{"formula": "tricalcium aluminate (Ca3Al2O6)", "sg": "R3", "xc": "a hybrid's calculation of manganese's light (HSE06 ΔSCF on r²SCAN+U's structure, scaled to measurement)", "energy of Mn²⁺'s emission [eV]": 1.693}
{"formula": "CaZn2F6", "sg": "P-31m", "xc": "a hybrid's calculation of manganese's light (HSE06 ΔSCF on r²SCAN+U's structure, scaled to measurement)", "energy of Mn²⁺'s emission [eV]": 2.085}
{"formula": "dolomite calcium magnesium carbonate", "sg": "R-3", "xc": "a hybrid's calculation of manganese's light (HSE06 ΔSCF on r²SCAN+U's structure, scaled to measurement)", "energy of Mn²⁺'s emission [eV]": 1.832}
{"formula": "Na2MgSiO4", "sg": "Pc", "xc": "a hybrid's calculation of manganese's light (HSE06 ΔSCF on r²SCAN+U's structure, scaled to measurement)", "energy of Mn²⁺'s emission [eV]": 2.347}
{"formula": "ordered Mg0.2Cd0.8S", "sg": "I-4", "case": "ion: Mn2+, site: Cd", "xc": "a hybrid's calculation of manganese's light (HSE06 ΔSCF on r²SCAN+U's structure, scaled to measurement)", "energy of Mn²⁺'s emission [eV]": 2.2}
{"formula": "layered perovskite Rb2MgF4", "xc": "a hybrid's calculation of manganese's light (HSE06 ΔSCF on r²SCAN+U's structure, scaled to measurement)", "energy of Mn²⁺'s emission [eV]": 2.18}
{"formula": "langasite-type CTGS", "xc": "a hybrid's calculation of manganese's light (HSE06 ΔSCF on r²SCAN+U's structure, scaled to measurement)", "energy of Mn²⁺'s emission [eV]": 2.098}
{"formula": "Ca2P2S6", "sg": "C2/m", "xc": "a hybrid's calculation of manganese's light (HSE06 ΔSCF on r²SCAN+U's structure, scaled to measurement)", "energy of Mn²⁺'s emission [eV]": 1.556}
{"formula": "ordered Mg0.5Zn0.5S", "sg": "P-4m2", "xc": "a hybrid's calculation of manganese's light (HSE06 ΔSCF on r²SCAN+U's structure, scaled to measurement)", "energy of Mn²⁺'s emission [eV]": 2.181}
{"formula": "Mg2Ga2S5", "sg": "P-3m1", "xc": "a hybrid's calculation of manganese's light (HSE06 ΔSCF on r²SCAN+U's structure, scaled to measurement)", "energy of Mn²⁺'s emission [eV]": 1.587}
{"formula": "x-dicalcium silicate", "xc": "a hybrid's calculation of manganese's light (HSE06 ΔSCF on r²SCAN+U's structure, scaled to measurement)", "energy of Mn²⁺'s emission [eV]": 2.065}
{"formula": "perovskite calcium stannate", "xc": "a hybrid's calculation of manganese's light (HSE06 ΔSCF on r²SCAN+U's structure, scaled to measurement)", "energy of Mn²⁺'s emission [eV]": 2.042}